First-principles data

AcTaO4 in P21/c, (110) surface
functional: r2SCAN
E_surf: 0.58 J m⁻²

AlSi3C3NF in P-3m1
functional: HSE06
computed direct gap E_g^dir: 3.33 eV

AuCuTi2Si2 in Pmc21
functional: r2SCAN
net spin moment: 0.00 μB per atom

Fe2Au in I41/amd
functional: r2SCAN
maximum local magnetic moment: 3.13 μB
volume magnetization μ_0M: 1.67 T
abs(P(E_F)): 53 %
energy of the lowest non-ferromagnetic order relative to the ferromagnetic state: 57 meV per magnetic atom

Ti2Al2CsF15 in C2
functional: r2SCAN
net spin moment: 0.00 μB per atom

CdBaOTe in R3m
functional: HSE06+D3
computed direct gap E_g^dir: 2.59 eV
density: 6.04 g/cc
signed distance to the hull of all other phases (positive above): -45 meV/atom

Pd4Ni in I4/m, (310)-oriented surface
functional: r2SCAN
E_surf: 1.76 J m⁻²

PbW4V in P4/nmm
functional: r2SCAN
density: 15.29 g/cc
atomization energy per atom: 6.48 eV/atom
N(E_F): 0.402 per eV per atom

RbCoSe2 in C2/c, (130) surface
functional: r²SCAN+rVV10
electron work function: 4.30 eV

VMo6Se8 in P1
functional: r2SCAN
net spin moment: 0.00 μB per atom

Fe2TeO6 in P42/mnm
functional: r²SCAN+rVV10
incompressibility: 206 GPa

Ag3Po2 in Immm
functional: r2SCAN
net spin moment: 0.00 μB per atom

AgMgLaAs2 in P3m1, H in an interstitial position
functional: r²SCAN+rVV10, against HSE06's band edges
donor transition level below the conduction band minimum: 0.99 eV
acceptor level position above E_v: 0.17 eV
depth of the deepest CTL from the closest band edge: 0.17 eV
defect formation energy of interstitial hydrogen in the +1 charge state for E_F at the top of the valence band: 1.35 eV

LiP3 in Cmcm
functional: r²SCAN+rVV10
modulus of rigidity (G): 14 GPa
tensile modulus: 37 GPa

ordered Mg0.5Zn0.5SiP2 in I-4
functional: r²SCAN+rVV10
volume: 19.7 A^3/atom

Sn2HfO4 in P42/mbc
functional: r2SCAN
net spin moment: 0.00 μB per atom

Pd17La3Sr4 in P-43m
functional: r2SCAN
volume: 19.7 A^3/atom

gamma-TeO2 in P212121
functional: r2SCAN
volume: 15.9 A^3/atom
measured: volume 15.23 Å³/atom (diffraction)

CsMn6Ni4As2 in I4/mmm
functional: r2SCAN
computed electronic band gap: 0.00 eV

IrSc2BaGe in P4/nmm
functional: r2SCAN
maximum local magnetic moment: 0.11 μB
volume magnetization μ_0M: 0.05 T
abs(P(E_F)): 5 %
energy of the lowest non-ferromagnetic order relative to the ferromagnetic state: 7 meV per magnetic atom

Co7Li16Cs16BO32 in P1
functional: HSE06
remark: the magnetic order is undecided
net spin moment: 0.08 μB per atom

Mg2Cs3Cl7 in I4/mmm
functional: r2SCAN
density: 3.28 g/cc
signed distance to the hull of all other phases (positive above): 10 meV/atom
atomization energy per atom: 3.48 eV/atom

V3Ba5O12F apatite
functional: r2SCAN
ΔH_f: -3.23 eV/atom

SnGaCuSeS3 in P1
functional: HSE06
ΔH_f: -0.56 eV/atom